DFT results

DFT (r2SCAN) run on tetragonal RhMnZr2 [P4/mmm], (110) slab, slab thickness = 4.5 Å (remark: doubtful: a missing or small moment may come from starting with too little spin, or none) finished: density of states within about 0.2 eV of the Fermi level = 0.858 states/eV per atom
hybrid DFT (HSE06) run on tetragonal MoWSi2 [P4mm] finished: density of states within about 0.4 eV of the Fermi level = 0.257 states/eV per atom
DFT (PBEsol) run on cubic Ag3NaS2 [Fd-3m], Au_{Ag}, on 1 of 12 sublattice sites finished: substitution energy = 0.11 eV
DFT (LDA) run on tetragonal GaMg4Ba5 [P4/mmm], (110) slab, slab thickness = 8.8 Å (remark: doubtful: it includes the strain energy of another functional's geometry) finished: surface energy = 0.51 J/m2
r2SCAN-L run on tetragonal Mo6WTa [P4/mmm], Ta_{Mo}^{0} (site 3 of 3), periodic cell with 32 atoms finished: density of states within about 0.4 eV of the Fermi level = 0.489 states/eV per atom
DFT (r2SCAN) run on monoclinic Al3InAsSb3 [Pm], Te_{Sb} (next to 2 Al and 2 In), on 1 of 12 sublattice sites finished: theoretical widest gap near the Fermi level = 0.673 eV, theoretical gap between filled and empty levels = 0.000 eV
r2SCAN+SOC run on hexagonal Ir3V [P6_3/mmc] finished: volume = 13.8 Å³/atom; vs measured: Ir3V (Pm-3m): volume = 13.83 Å³/atom (diffraction)
DFT (PBEsol) run on CaBi2O6 [P-31m], neutral Bi vacancy, 27-atom cell, from the pure elements finished: defect formation energy = 6.49 eV
hybrid DFT (HSE06) run on monoclinic Al4In4P3As5 [Cm], As_{Al}^{0} (next to 1 As and 3 P), 32-atom host supercell, chemical potentials taken from the elemental phases finished: defect formation energy = 2.80 eV
r2SCAN+SOC run on hexagonal Al3AuY3Ge2 [P-62m] (remark: doubtful: it includes the strain energy of another functional's geometry) finished: energy of formation = -0.82 eV/atom
Stillinger-Weber (force field) run on Hg2Zn3S2Te3 [Imm2] finished: shear modulus (Hill average) = 21.75 GPa, Young's modulus (Hill average) = 58.85 GPa, Poisson's ratio (Hill average) = 0.353, longitudinal speed of sound in a polycrystal = 3.835 km/s, transverse speed of sound in a polycrystal = 1.829 km/s, elastic Debye temperature = 205.0 K
SCAN+rVV10 run on orthorhombic Pt3Rb2S4 [Fmmm], O_{S}, on 1 of 16 sublattice sites finished: theoretical widest gap near the Fermi level = 1.710 eV, theoretical gap between filled and empty levels = 1.710 eV
TASK run on orthorhombic CdS [Pmmn], (010) slab, slab thickness = 19.1 Å finished: ionization energy = 6.20 eV; vs measured: CdS (P63mc): ionisation energy = 7.21 eV
DFT (r2SCAN) run on triclinic GaMg [P-1], Cd_{Ga}, on 1 of 16 sublattice sites finished: lattice constant a = 5.525 Å, lattice constant b = 7.919 Å, lattice constant c = 7.981 Å, mean distance from the doped site to its 10 nearest neighbours = 2.926 Å, change in volume per atom = 1.086 %
DFT (LDA) run on monoclinic Ga5InTe3Se3 [Cm], 2D slab, 2 layers thick finished: cleavage energy = 0.24 J/m2
DFT (r2SCAN) run on CaCo2P2, (100) film, about 8 Å thick (on the ordered crystal's own axes), with Sr for the outermost Ca finished: work function = 3.40 eV
DFT (PBEsol) run on Cd2Ge2PAs3 [C2] finished: volume = 24.2 Å³/atom
BEEF-vdW run on monoclinic CdCu2GeSSe3 [Cm], (010) slab, slab thickness = 12.0 Å finished: ionization energy = 5.55 eV
DFT (LDA) run on orthorhombic AlCo3Mn2 [Cmmm] finished: density of states within about 0.2 eV of the Fermi level = 0.480 states/eV per atom, spin polarisation near the Fermi level = 87.19 %, largest spin moment on one atom = 2.576 μB
DFT (PBEsol) run on TiV2MoN4 [P3m1], neutral Mo vacancy, 32-atom cell, from the pure elements finished: defect formation energy = 3.16 eV
hybrid DFT (HSE06) run on orthorhombic MnCa2O4 [Pbam], (010) slab, slab thickness = 4.6 Å finished: largest spin moment on one atom = 2.835 μB
hybrid DFT (HSE06) run on tetragonal Mo5Nb2Ta [I4/mmm], (100) slab, slab thickness = 4.5 Å finished: work function = 4.49 eV
hybrid DFT (HSE06) run on monoclinic RuAsTe [P2_1/c] finished: theoretical smallest direct gap = 1.850 eV
HISS run on monoclinic ZrHfSSe3 [Cm], 2D slab, 2 layers thick finished: theoretical smallest direct gap = 1.620 eV
PET-OMAD-S (machine-learned potential) run on monoclinic InAlGaPdIr2Ta3 [Pm] finished: bulk modulus = 206 GPa
DFT (PBEsol) run on rhombohedral LaK3Br6 [R-3] finished: theoretical smallest direct gap = 4.237 eV
PET-OMAD-S (machine-learned potential) run on rhombohedral Sc2PAs [R-3m], V_{As}^{0}, 28-atom host supercell, chemical potentials taken from the elemental phases finished: defect formation energy = 2.93 eV
MACE-MPA-0 (machine-learned potential) run on tetragonal GaIrO4 [I4_1md] finished: volume = 10.7 Å³/atom
GW (G0W0 from r2SCAN) run on gahnite (Al2ZnO4), Se_{Zn}, 25% Se substitution finished: theoretical widest gap near the Fermi level = 4.299 eV, theoretical gap between filled and empty levels = 4.299 eV
hybrid DFT (HSE06) run on cubic NiTiSb [F-43m], Pb_{Sb}, on 1 of 8 sublattice sites finished: density of states within about 0.4 eV of the Fermi level = 0.624 states/eV per atom
DFT (r2SCAN) run on HfTi5Ni4Zn2 [I4/mmm] finished: density = 7.529 g/cm³, mean distance to the nearest neighbour = 2.582 Å, lattice constant a = 4.289 Å, lattice constant c = 18.78 Å, mean distance from Ti to its 14 nearest neighbours = 2.823 Å, mean distance from Hf to its 14 nearest neighbours = 2.884 Å
TASK run on orthorhombic RbCsTe3 [Cmc2_1], (110) slab, slab thickness = 6.8 Å finished: electron affinity = 2.00 eV